As measured, unstrained MnCo2Sn (Fm-3m) has a saturation moment per atom of 1.27 μB. Heusler MnCo2Sn (under uniaxial strain of +1.5% in the [110] direction) was studied in DFT-PBEsol, where its net moment equals 1.25 μB per atom.

Within DFT-HSE06, BaHfAs2 [No. 166] is found to have a density of states within about 0.2 eV of the Fermi level of 0.090 states/eV per atom.

Experimentally, Gd2O3 (Ia-3) has a volume of 15.80 Å³/atom (293 K, diffraction). Within r2SCANh, gadolinium(III) oxide [No. 167] is found to have a volume of 15.3 Å³ per atom.

Zr3VP4 [No. 156] was studied in PET-OMat-S (machine-learned potential), where its lowest optical phonon at the zone centre (negative if imaginary) equals 108.7 cm⁻¹.

Zr2Ir [No. 139] was studied in DFT-r2SCAN, where its density of states within about 0.2 eV of the Fermi level equals 0.661 states/eV per atom, its mean Fermi velocity equals 4.121 10⁵ m/s, its Drude plasma energy (mean over directions) equals 4.090 eV, its Drude plasma energy (in the basal plane) equals 3.963 eV, its Drude plasma energy (along c) equals 4.333 eV and its resistivity times mean free path, ρλ (mean over directions) equals 13.34 10⁻¹⁶ Ω m².

Within PET-OMat-S+D3(BJ) (machine-learned potential), HfSnS4 [No. 156] (under uniaxial strain of +1.5% in the [1-100] direction) is found to have a volume of 22.4 Å³ per atom.

Within DFT-r2SCAN, BaAgBiSeS2 [No. 6] is found to have a volume of 27.5 Å³ per atom.

TiPt2 [Cmcm] was studied in DFT-r2SCAN, where its density of states within about 0.2 eV of the Fermi level equals 0.789 states/eV per atom, its shear modulus (Hill average) equals 37.60 GPa, its Young's modulus (Hill average) equals 106.7 GPa, its Poisson's ratio (Hill average) equals 0.419, its longitudinal speed of sound in a polycrystal equals 4.138 km/s and its transverse speed of sound in a polycrystal equals 1.547 km/s.

Within DFT (LDA), TiWC [Pmn21] is found to have a volume of 12.1 Å³ per atom.

ordered Ti0.75Zr0.25Ru [No. 47] was studied in PET-MAD-S 1.6 (machine-learned potential), where its volume equals 15.3 Å³ per atom.

RbAu5 [No. 191] was studied in PET-MAD-S 1.6 (machine-learned potential), where its energy of formation equals -0.20 eV per atom.

Hg7S6Se [No. 160] was studied in PBEsol+D3(BJ) (remark: doubtful: it includes the strain energy of another functional's geometry), where its energy of formation equals -0.37 eV per atom.

B4CO4 [No. 82] (under 5 GPa) was studied in DFT-r2SCAN, where its lattice constant a equals 5.675 Å, its lattice constant c equals 3.670 Å, its density equals 3.351 g/cm³, its mean distance to the nearest neighbour equals 1.498 Å, its shortest distance from B to its first shell of neighbours equals 1.491 Å and its longest distance from B to its first shell of neighbours equals 1.554 Å.

In experiments on Ti2Cd (I4/mmm), the volume is 18.36 Å³/atom (diffraction). Within DFT (LDA), Ti2Cd [No. 194] (remark: doubtful) is found to have a volume of 17.2 Å³ per atom.

HfV3C2N2 [No. 47] was studied in PET-MAD-S 1.6 (machine-learned potential), where its bulk modulus equals 253 GPa.

Within r2SCAN+D3(BJ), titanium nitride bromide [No. 166] (under uniaxial strain of -1% in the [11-20] direction) (remark: without LO-TO splitting) is found to have a top optical phonon of 644 cm⁻¹.

Within TM, Ag2ZnPbTe4 [No. 121] (under 1 GPa) is found to have a computed band gap of 0.00 eV.

Within DFT-r2SCAN, MgLa2Y [No. 99] (remark: without LO-TO splitting) is found to have a top optical phonon of 207 cm⁻¹.

Within DFT-HSE06, PbGeP2 [No. 122] (cell parameters taken from CdGeP2) is found to have a computed band gap of 0.00 eV.

Within optB86b-vdW, AlInGa4P4Sb2 [No. 1] (remark: doubtful) is found to have a mean electron mass of 0.08 electron masses.

MoPt2Cu [P4/mmm] was studied in DFT-PBEsol, where its energy of formation equals -0.31 eV per atom.

Within DFT-PBEsol, Ga4N3As [No. 156] (under biaxial strain of +3% in the (10-10) plane) is found to have an electron-phonon coupling constant λ of 0.452 and an electrons' mean free path at 300 K of 10.32 nm.

CaAlTaO5 [C2/c] was studied in HSE06+BSE, where its binding energy of the lowest direct exciton equals 0.998 eV, its energy of the lowest bright exciton equals 5.000 eV and its refractive index at 589 nm with excitons equals 2.033.

Within M06-2X, TlOCl [Pmmn] is found to have a computed smallest direct gap of 5.082 eV.